Simulation summary

[r2SCAN] RbKGe2I6 in R3: formation energy per atom = -0.86 eV/atom
[r2SCAN] Sb(SO4)Cl in Cc: formation energy per atom = -1.31 eV/atom
[r2SCAN+rVV10] Li4CaSn4Te7 in P21/m: lowest optical phonon frequency at Γ = 22 1/cm, highest Γ-point phonon frequency including LO–TO splitting = 384 1/cm
[HSE06] monoclinic BeCO3 (beryllium carbonate) in Cc: calculated lowest direct bandgap = 7.59 eV
[HSE06] orthorhombic NiSnSe in Pca21: calculated band gap Eg = 0.00 eV
[r2SCAN] monoclinic RhIrSi2 in P21/m: formation energy per atom = -0.80 eV/atom
[r2SCAN, harmonic] monoclinic K2W3O9(TeO3) in P21/c: ω_upper/ω_lower of the lowest phonon gap (r2SCAN, 1 if none) = 1.18, upper limit of the r2SCAN phonon spectrum = 984 1/cm, lowest optical phonon frequency ω_opt(Γ) in r2SCAN (< 0 if imaginary) = 37 1/cm, r2SCAN Te-projected mean phonon frequency ⟨ω⟩ = 184 1/cm, RMS displacement of Te along one axis at 298 K (r2SCAN) = 0.086 Å, RMS displacement of Te along one axis at 0 K (r2SCAN) = 0.0349 Å
[HSE06] tetragonal CsBa2I4Cl in I4/mcm: calculated band gap Eg = 4.51 eV
[r2SCAN] monoclinic YHf3S6 in C2/m: ρ_calc = 6.30 g cm⁻³, decomposition energy (negative if stable) = 7 meV atom⁻¹, cohesive energy Ec = 6.02 eV/atom, total density of states (TDOS) at EF = 0.41 per eV per atom
[r2SCAN+D4] orthorhombic NbOBr2F in Imm2: ρ_calc = 3.89 g cm⁻³
[r2SCAN+rVV10] orthorhombic RbAgZnSb4 in F222: formation energy per atom = -0.13 eV/atom
[DD-r2SCANH with spin-orbit coupling] rhombohedral LuCo(BO3)2 in R-3: Eg^dir − Eg (DD-r2SCANH) = 0.22 eV
[HSE06] trigonal In2O3 (indium sesquioxide) in P-3m1: calculated lowest direct bandgap = 2.25 eV, ρ_calc = 7.44 g cm⁻³, decomposition energy (negative if stable) = 182 meV atom⁻¹; vs expt.: In2O3 (cubic bixbyite, Ia-3): band gap = 2.9 eV; In2O3 (cubic, Ia-3): density = 7.18 g/cm³ (298 K)
[r2SCAN+rVV10] cubic NiTe (nickel monotelluride) in F-43m: formation energy per atom = -0.05 eV/atom; vs expt.: NiTe (P63/mmc): formation enthalpy = -39 kJ/mol (298 K)
[r2SCAN+rVV10] hexagonal Nd3AgSiSe7 in P63: hydrostatic piezoelectric charge coefficient = 1.3 pC/N, lowest principal piezoelectric d coefficient (E ∥ polar axis) = -5.8 pC/N, highest piezoelectric charge constant in shear = 14.3 pC/N, largest squared coupling factor of the thickness-shear mode = 3.8 %
[r2SCAN, averaged at 300 K] orthorhombic SiN (silicon mononitride) in Cmc21: average hole effective mass = 0.62 m_0
[strained cells' stresses (r2SCAN)] tetragonal ordered PbZr0.25Ti0.75O3 in I4mm, temperature: 300, bands: hse06, carriers: holes, doping: 19: longitudinal modulus CL as entered in AMSET = 139 GPa
[r2SCAN+rVV10] LiCrSn2Se6 in C2/m: mean atomic volume = 23.7 Å3/atom
[LDA] W2ReAlSi5 in I4mm: TDDFT absorption depth at 30.4 nm = 37.4 nm, TDDFT absorption depth at 58.4 nm = 13.8 nm, TDDFT reflectance at 30.4 nm = 0.17 %, TDDFT reflectance at 58.4 nm = 42.5 %
[r2SCAN, for one domain at 0 K] gamma-lithium metaborate: absolute c-axis piezoelectric strain coefficient d33 = 0.0 pC/N
[r2SCAN] skutterudite ThPt4Ge12: formation energy per atom = -0.39 eV/atom
[HSE06] rhombohedral Mg2ScTaO6 in R-3: calculated band gap Eg = 6.19 eV
[PBEsol] tetragonal Rh2CoSn in I4/mmm: minimum eigenvalue of the electron-phonon resistivity tensor ρe-ph at 300 K = 7.22 micro-ohm cm, mean spin polarisation of the phonon-limited current = 74 %, magnitude of the mean spin polarization P of the phonon-limited conductivity = 74 %, largest phonon-limited transport spin polarisation along any direction = 83 %
[r2SCAN] orthorhombic Ti2NbB4 in Immm: resistivity ρ at 300 K = 13.1 micro-ohm cm